First-principles data

r²SCAN+rVV10 run on C24H18N4 (P-1) finished: cell volume per atom = 9.4 Å³/atom; vs measured: volume = 10.12 Å³/atom (293 K, diffraction)
r²SCAN run on BaPdSn2Si (I4mm) finished: enthalpy of formation = -0.59 eV atom⁻¹